Computed values

* ordered Ta0.5Nb0.5C in No. 187, (11-20)-oriented surface, 4.5 Å film: GGA-PBE (remark: doubtful: it includes the strain energy of another functional's geometry) surface energy γ 2.71 J/m²
* maslovite (PtBiTe), (001)-oriented surface, 6.8 Å film: GGA-PBE ⟨dNN⟩ 2.709 Å, film thickness t from the outermost nuclear positions 5.340 Å, shortest interatomic contact 2.647 Å
* CdHg4S5 in I-4m2: r²SCAN calculated energy gap between occupied and unoccupied states 0.145 eV
* rock-salt PbS in Fm-3m, (001) surface, 14.6 Å film: r²SCAN (remark: doubtful: it includes the strain energy of another functional's geometry) surface energy γ 0.23 J/m²
* HfSnO4 in No. 65, (100)-oriented surface, 10.1 Å film: DFT-LDA E_vac − E_VBM 7.54 eV
* Sn3S4Se2 in Cm: PET-OMat-S+D3(BJ) (machine-learned potential) heat of formation -0.48 eV atom⁻¹
* Pd4Al3Ge in No. 146: r²SCAN density of states N(E) averaged over approximately EF ± 0.4 eV 0.194 states/eV per atom
* Nb3VC2 in No. 156, (11-20)-oriented surface, 7.7 Å film: HSE WF 3.33 eV
* Ga4TeSe3 in P2/m, sheet, 1 layer: r²SCAN calculated bandgap energy 2.02 eV
* M'-YTaO4: GGA-PBE calculated bandgap energy 4.04 eV [measured: optical gap = 5.1 eV (at an unstated temperature, from absorption and luminescence, on a powder)]
* δ′-Ti2N, (001)-oriented surface, 11.0 Å film: GGA-PBEsol surface energy γ 2.15 J/m²
* Mo2Cr in No. 139, (110)-oriented surface, 4.3 Å film: GGA-PBEsol (remark: doubtful) calculated bandgap energy 0.00 eV
* ordered Mg0.5Cd0.5F2 in No. 65, (100)-oriented surface, 10.4 Å film: DFT-LDA (remark: doubtful: it includes the strain energy of another functional's geometry) surface energy γ 0.87 J/m²
* ordered Mg0.5Zn0.5O in No. 166, (11-20)-oriented surface, 6.0 Å film: GGA-PBEsol E_vac − E_VBM 4.90 eV
* ordered InSe0.625S0.375 in No. 6, point defect S_Se⁰ (site 1 of 5), 32-atom cell: PBE+D3(BJ) average outward movement of the atoms coordinating the defect site -0.029 Å, displacement d_max of the most displaced host atom 0.036 Å
* TiW2 in No. 164, (0001)-oriented surface, 16.5 Å film: GGA-PBEsol surface energy γ 3.98 J/m²
* Ga3Sb2P in Imm2: PBE+D3(BJ) calculated energy gap between occupied and unoccupied states 0.129 eV
* YVO4 in I41/amd, (110) surface, 7.5 Å film: GGA-PBEsol E_vac − E_VBM 7.50 eV
* Li2TiO3 in Immm, (010) surface, 7.9 Å film: rigid-ion Morse (force field) surface energy γ 1.23 J/m²
* SnGe4Se2Te3 in Cm, (010) surface, 6.2 Å film: GGA-PBE (remark: doubtful: it includes the strain energy of another functional's geometry) surface energy γ 0.31 J/m²
* LiAlBr4 in No. 65: SCAN (remark: doubtful: it includes the strain energy of another functional's geometry) heat of formation -1.47 eV atom⁻¹
* ordered Al0.5In0.5N in No. 8: PET-OMAD-S (machine-learned potential) volume 12.7 Å3/atom
* CdZnTe2 in P1, neutral Zn vacancy (site 1 of 2), 32-atom cell, from the pure elements: GGA-PBEsol ΔEf 2.27 eV
* NbMoN2 in No. 187, point defect H_i⁰, 36-atom cell: GGA-PBEsol displacement d_max of the most displaced host atom 0.062 Å
* Zn2SiO4 phase II, point defect V_Si⁰, 28-atom cell: GGA-PBEsol net magnetic moment of the simulation cell (spin only) 4 Bohr magnetons, largest local magnetic moment (spin contribution) 0.643 Bohr magnetons
* Cs2SnBr2I4 in No. 44, (110)-oriented surface, 13.7 Å film: PET-OMat-S (machine-learned potential) surface energy γ 0.02 J/m²
* Ru2PtNi in No. 12: GGA-PBE cell length a 8.907 Å, b 2.698 Å, cell length c 4.603 Å, density 13.92 g/cm3, ⟨dNN⟩ 2.619 Å, angle β between the conventional lattice vectors a and c 100.4 °
* Si4C3Ge in Pm, Ga substituting for Si (next to 4 C), 1 in 16: PW91 (remark: doubtful: it includes the strain energy of another functional's geometry) substitutional energy -0.67 eV
* CoCu in No. 12, (100)-oriented surface, 8.2 Å film: GGA-PBE surface energy γ 1.71 J/m²
* ordered Sn0.5Ge0.5O2 in No. 14: GGA-PBE cell length a 4.966 Å, b 4.970 Å, cell length c 4.991 Å, angle β between the conventional lattice vectors a and c 93.43 °
* BaCaW2O8 in I-4: GGA-PBEsol incompressibility 69 GPa
* ordered W0.75Mo0.25S2 in No. 187, point defect Ta_W (site 1 of 2), 16.7% Ta: DFT-LDA (remark: doubtful) net magnetic moment of the simulation cell (spin only) 0.000 Bohr magnetons, largest local magnetic moment (spin contribution) 0.000 Bohr magnetons